Task: estimate the HSE06 hybrid DFT result for AlB2N3 (space group Cm, monoclinic) (at 4 GPa).
Answer: theoretical E_gap 3.98 eV

Task: estimate the GGA-PBEsol result for CdGe4Te5 (space group I4/mmm).
Answer: lowest optical phonon frequency at Γ (imaginary shown as negative) -69.80 cm⁻¹

Task: estimate the HSE06 hybrid DFT result for Ca2Ag3In (space group Cm, monoclinic).
Answer: V/N 24.7 Å3/atom

Task: estimate the GGA-PBEsol result for Al5As2P3 (space group R3m) (+1.5% biaxial strain in the (0001) plane).
Answer: low-frequency dielectric constant 11.1

Task: estimate the optB88-vdW result for Ag2GaBTe2Se2 (space group C2, monoclinic) (remark: doubtful: it includes the strain energy of another functional's geometry).
Answer: ΔE_mix vs. I-4 Ag2GaBSe4 and I-4 Ag2GaBTe4 9.404 meV atom⁻¹

Task: estimate the r2SCAN+SOC result for Lu2Sn (space group P6_3/mmc, hexagonal).
Answer: electronic density of states near the Fermi level (within about 0.2 eV) 1.141 states/eV per atom

Q: What does r2SCAN+rVV10 give for CuGa3Sb2Te2 (space group P-4m2) (on the lattice of CuGa3As2Te2)?
A: The theoretical minimum vertical band gap is 0.668 eV.

Task: estimate the r2SCAN meta-GGA result for omega-Ti (+2.4% uniaxial strain along [1-100], other dimensions held).
Answer: lowest optical phonon frequency at Γ (imaginary shown as negative) 119.9 cm⁻¹

Q: What does GGA-PBEsol give for KBiO2 (space group C2/c, monoclinic)?
A: The calculated density is 6.199 g/cm³, the length of lattice vector a is 7.779 Å, the lattice parameter b is 7.874 Å, the unit cell dimension c is 5.978 Å, the interaxial angle β in the conventional cell is 125.0 degrees and the average nearest-neighbor distance at the 6-coordinate K site is 2.780 Å.
As measured, it has a = 7.831, b = 7.909, c = 5.969 Å (single crystal, single-crystal diffraction, on the paper's own axes).

Q: What does GGA-PBEsol give for Ba2NF (space group R-3m, rhombohedral)?
A: The C33 is 74.49 GPa, the C44 is 22.92 GPa, the ν_VRH is 0.296, the speed of sound (longitudinal, polycrystalline) is 3.900 km s⁻¹, the polycrystalline transverse sound velocity is 2.099 km s⁻¹ and the ΘD (elastic) is 247.1 K.

Q: What does HSE06 hybrid DFT give for HfTi2Al4 (space group I4/mmm, tetragonal)?
A: The C33 is 211.5 GPa, the C44 is 70.53 GPa, the ν_VRH is 0.239, the speed of sound (longitudinal, polycrystalline) is 6.459 km s⁻¹, the polycrystalline transverse sound velocity is 3.781 km s⁻¹ and the ΘD (elastic) is 485.9 K.

Q: What does HSE06+BSE give for Lu2O2S (space group P-3m1, trigonal)?
A: The n(589 nm) with excitonic effects is 2.317.

Task: estimate the GGA-PBEsol result for FrTl2NbSeS3 (space group Cm, monoclinic).
Answer: speed of sound (longitudinal, polycrystalline) 1.920 km s⁻¹, polycrystalline transverse sound velocity 1.080 km s⁻¹ and ΘD (elastic) 113.2 K

Task: estimate the SevenNet-l3i5 (machine-learned potential) result for MgNdCo2P2 (space group P-3m1, trigonal).
Answer: bulk modulus K 118 GPa

Task: estimate the optPBE-vdW result for Zr6In3CAs2 (space group Cm, monoclinic).
Answer: electronic density of states near the Fermi level (within about 0.4 eV) 0.536 states/eV per atom and ΔE_mix vs. R3m Zr2InAs and R3m Zr2InC 38.56 meV atom⁻¹

Q: What does PBEsol+SOC give for NbNiIrPt (space group Pmmm)?
A: The electronic density of states near the Fermi level (within about 0.2 eV) is 0.393 states/eV per atom.

Task: estimate the GGA-PBEsol result for ScCuZnAl (space group F-43m).
Answer: enthalpy of formation -0.40 eV per atom

Q: What does HSE06 hybrid DFT give for AuSnAs (space group R3m, rhombohedral) (remark: doubtful)?
A: The directional harmonic mean hole mass ⟨1/mh*⟩⁻¹ is 0.242 m₀.

Q: What does GGA-PBEsol give for Pb2GeSn (space group Pmm2, orthorhombic) (at 3 GPa)?
A: The electronic density of states near the Fermi level (within about 0.2 eV) is 0.221 states/eV per atom.

Task: estimate the GGA-PBEsol result for Al3GaO4 (space group P1) (-2.4% uniaxial strain along [001]).
Answer: lowest optical phonon frequency at Γ (imaginary shown as negative) 127.2 cm⁻¹, average high-frequency dielectric constant 4.248 and mean long-wavelength refractive index 2.061

Q: What does r2SCAN meta-GGA give for Ti4Ga3 (space group P6/mmm, hexagonal)?
A: The enthalpy of formation is -0.50 eV per atom.

Task: estimate the DD-r2SCANH result for NbSe2H (space group R3m, rhombohedral).
Answer: theoretical E_gap 2.10 eV

Task: estimate the HSE12s result for Zr2CuSn (space group P4/mmm) (remark: without LO-TO splitting).
Answer: ω_max(Γ) 248 cm⁻¹

Task: estimate the HSE06 hybrid DFT result for V4InC2Sb (space group P-6m2) (remark: doubtful: it includes the strain energy of another functional's geometry).
Answer: enthalpy of formation -0.41 eV per atom